When Ti₂Cr₂C₃ (titanium chromium carbide) (space group R-3m) is calculated with DFT (r2SCAN), the E_form is -0.55 eV/atom. We ran DFT (r2SCAN) on intermetallic Mg₂Cu (space group Fddd) and found that its E_form is -0.10 eV/atom. As measured, it has a formation enthalpy of -0.1016 eV/atom (calorimetry).